NaCaYF6 (space group P3) was studied in at 0 K, r²SCAN, where its largest clamped electro-optic coefficient equals 0.82 pm/V, its clamped (n³r)_max equals 2.8 pm/V and its highest ratio of constant-strain n³r to relative permittivity along the field equals 0.38 pm/V.
Within anisotropic Eliashberg theory in PBEsol, A15 Nb3Sb is found to have an anisotropic Eliashberg Tc of 0.0 K. Experimentally, it has a superconducting temperature of 0.2 K.
Within HSE06, Ca2NBr (space group R-3m) is found to have a calculated band gap of 3.55 eV.
Within HSE06, Au2BiP2 (space group C2/m) is found to have a calculated Eg^dir of 0.47 eV.
Within r²SCAN, ZrO2 (space group P21/m) is found to have a ρ of 5.77 g cm⁻³ and an E_coh of 7.51 eV/atom. Measurements on ZrO2 (baddeleyite, P21/c) find a density of 5.89 g/cm³. Measurements on ZrO2 (monoclinic, P21/c) find a cohesive energy of 7.562 eV per atom (0 K).
Within the learned potential PET-MAD, at its own relaxed structure and not DFT's, BiSiF6 (space group C2/m) is found to have an equilibrium volume predicted by a machine-learned interatomic potential of 13.79 Å3/atom, a formation energy of the structure optimised solely with a machine-learnt potential of -2.906 eV/atom and an energy above hull (E_hull) from relaxation with only a machine learning interatomic potential of 76 meV atom⁻¹.
Within r²SCAN, ThBeGe (space group P63/mmc) is found to have a line resistivity at 8 nm linewidth and 300 K (square cross-section, r2SCAN) of 47.0 μΩ·cm.
Within r²SCAN, LuPaO4 (space group R-3m) is found to have a net magnetization of 0.00 Bohr magnetons per atom.
Pt2Be2Si (space group P3m1) was studied in r²SCAN, where its ρ(300 K) equals 15.6 μΩ·cm.
Sr2MnZnSb2F2 (space group P-4m2) was studied in HSE06, where its calculated band gap equals 1.54 eV.
Within r²SCAN+rVV10 with independent particles and r²SCAN+rVV10's gap, RbInI2 (space group P4/mmm) is found to have a high-frequency dielectric constant ε∞ in the independent-particle approximation of 5.23 and a spread of the absorption onset energy E_onset between polarisations of 0.42 eV.
Al2SnTe4 (space group C2) was studied in r²SCAN, where its ρ equals 4.62 g cm⁻³, its signed distance to the hull of all other phases (positive above) equals 63 meV atom⁻¹ and its E_coh equals 3.21 eV/atom.
Within HSE06, Na5CuPoO2 (space group P4/mmm) is found to have a calculated band gap of 2.16 eV.
Within r²SCAN, BiTaOF6 (space group Cmme) is found to have a cell volume per atom of 15.4 Å3/atom.
Within r²SCAN, GeS2 (space group P42/nmc) is found to have a ρ of 3.25 g cm⁻³, a signed distance to the hull of all other phases (positive above) of 40 meV atom⁻¹ and an E_coh of 3.62 eV/atom. When GeS2 (orthorhombic, Fdd2) is measured, the density is 2.94 g/cm³ (287 K). When GeS2 (phase not stated) is measured, the cohesive energy is 3.63 eV per atom (heats of formation).
ordered BaCd0.5Zn0.5 (space group Fm-3m) was studied in linear response in PBEsol, where its electron-phonon coupling strength equals 0.50.